According to HSE06, monoclinic GeH2S3 [Cc] has a calculated least direct gap of 4.07 eV.

According to PBE, rhombohedral Mg3SiTe [R3c] has an energy of formation of -0.31 eV/atom.

At the r2SCAN+rVV10 level, ReOCl3 [P42/mnm] shows a volume of 21.3 Å³/atom.

At the r2SCAN level, tetragonal LuCr2Al4 [I4/mmm] shows a volume of 16.5 Å³/atom.

According to r2SCAN, MgMnNi2Sb2 [I-42d] has a volume of 17.7 Å³/atom.

According to HSE06, cubic Rb2NaAlBr6 [Fm-3m] has an energy of formation of -1.60 eV/atom.

At the r2SCAN+rVV10 level, monoclinic Mn2VBr6 [P2/m] shows a density of 4.66 g/cm³ and a cohesive energy of 3.51 eV/atom.

According to r2SCAN, cubic AlF3 [Im-3] has a volume of 11.0 Å³/atom. In experiments on AlF3 (R-3c), the volume is 10.90 Å³/atom (diffraction).